Simulation summary

| Crystal | Symmetry | Case | Method | Result | experiment |
|---|---|---|---|---|---|
| Cd1 Mg2 N2 | #164 | - | PBE | ρ_calc 4.831 g/cm3; average distance from each atom to its closest neighbor 2.199 Å; unit-cell edge length a 3.548 Å; cell length c 5.960 Å; mean Cd-site bond distance (CN = 6) 2.608 Å | - |
| ordered W₀.₅Mo₀.₅S₁.₅Se₀.₅ | #156 | [0001] axis strained uniaxially by -3% | PBEsol | calculated bandgap energy 0.52 eV | - |
| Cu2ZnZrSe4 | I-42m | - | PET-MAD-S 1.6 (machine-learned potential) | bulk elastic modulus 66 GPa | - |
| B8 Mn3 Mo3 | #25 | - | PBE | volume 8.8 A^3/atom | - |
| K1 La1 O6 Ru2 | #123 | - | PBEsol | electronic DOS in a window of about ±0.2 eV centered on the Fermi energy 0.732 states/eV per atom; degree of spin polarisation around EF 13.86 %; largest atomic spin magnetic moment 0.302 Bohr magnetons | - |
| Ta3Ga2 | P4/mbm | - | RPBE | electronic DOS in a window of about ±0.2 eV centered on the Fermi energy 0.327 states/eV per atom | - |
| Co3 Ru1 Si4 | #146 | - | AM05 | electronic DOS in a window of about ±0.2 eV centered on the Fermi energy 0.730 states/eV per atom; largest atomic spin magnetic moment 0.000 Bohr magnetons | - |
| 1T-rhodium ditelluride | #164 | - | PET-MAD-S 1.6 (machine-learned potential) | volume 24.7 A^3/atom | RhTe2 (Pa-3): volume 22.27 Å³/atom (diffraction) |
| CuAu-ordered GaAlAs2 | P-4m2 | -1.5% uniaxial strain along [100] | r2SCAN+D4 | hole eff. mass (directional harmonic avg.) 0.201 m₀; strain energy per atom 1.987 meV/atom; tension-positive uniaxial stress -1.893 GPa | - |
| δ′-dititanium nitride | - | +0.75% equibiaxial strain in (001) | PBE | strain perpendicular to the (001) plane -0.458 % | - |
| ordered Sn₀.₁₂₅Ge₀.₁₂₅Si₀.₇₅ | #111 | pressure: 3 GPa | GFN1-xTB (tight binding) | volume 22.5 A^3/atom | - |
| HfCo2 | Fd-3m | - | r2SCAN | electronic DOS in a window of about ±0.2 eV centered on the Fermi energy 0.490 states/eV per atom; degree of spin polarisation around EF 0.92 %; largest atomic spin magnetic moment 1.220 Bohr magnetons | - |
| Ac | Fm-3m | - | PBEsol | Poisson's ratio (Voigt–Reuss–Hill average) 0.250; speed of sound (longitudinal, polycrystalline) 2.281 km/s; transverse wave speed cT in a polycrystalline solid 1.317 km/s; Debye characteristic temperature from elastic data 125.0 K | - |
| Ba1 Ni1 O6 Sr1 W1 | #216 | [001] axis strained uniaxially by +1.6% | PBEsol+U | net magnetization 0.20 μB/atom | - |
| rutile titanium dioxide | #136 | - | MACE-MPA-0 (machine-learned potential) | formation energy per atom -3.18 eV per atom | formation enthalpy -944 kJ/mol (rutile, 298 K) |
| Ga2 La1 O6 Y1 | #123 | pressure: 6 GPa | PBE | conduction-band effective mass 0.56 m₀ | - |